Calculated properties

Task: estimate the r2SCAN result for trigonal N12Nb2Re5W (P321).
Answer: max. atomic moment 0.64 μ_B, magnetization 0.15 T, absolute DOS spin polarization at E_F 90 % and energy gain of the FM state over the most stable alternative spin configuration 12 meV per magnetic atom

Task: estimate the vdW-DF-cx result for GdSI (Pmmn).
Answer: max. atomic moment 6.88 μ_B, magnetization 0.00 T and energy gain of the FM state over the most stable alternative spin configuration -6 meV per magnetic atom

In experiments on FeAsO4 (P21/c), the ordered moment is 4.01 μB (for Fe, 4.2 K, time-of-flight neutron powder diffraction).
Q: What does r2SCAN+rVV10 give for monoclinic ferric arsenate?
A: The max. atomic moment is 3.79 μ_B, the magnetization is 0.00 T and the energy gain of the FM state over the most stable alternative spin configuration is -49 meV per magnetic atom.

Task: estimate the r2SCAN result for cubic Ir3O11Th3 (Pn-3).
Answer: max. atomic moment 0.17 μ_B, magnetization 0.06 T, absolute DOS spin polarization at E_F 99 % and energy gain of the FM state over the most stable alternative spin configuration 4 meV per magnetic atom

Measurements on CoO (rock salt, Fm-3m) find an ordered moment of 3.8 μB (for Co).
Task: estimate the r2SCAN+U result for zinc-blende CoO (F-43m).
Answer: max. atomic moment 2.44 μ_B, magnetization 0.00 T and energy gain of the FM state over the most stable alternative spin configuration -90 meV per magnetic atom

Q: What does PBEsol give for cubic AlSc (Pm-3m)?
A: The max. atomic moment is 0.43 μ_B, the magnetization is 0.02 T and the absolute DOS spin polarization at E_F is 4 %.

Q: What does r2SCAN+rVV10 give for monoclinic As8Bi14PbS12Tc (Cm)?
A: The max. atomic moment is 1.83 μ_B, the magnetization is 0.00 T and the energy gain of the FM state over the most stable alternative spin configuration is -33 meV per magnetic atom.

Task: estimate the r2SCAN result for triclinic Cu21Mn3O32P5Si3 (P1).
Answer: max. atomic moment 3.97 μ_B, magnetization 0.00 T and energy gain of the FM state over the most stable alternative spin configuration -8 meV per magnetic atom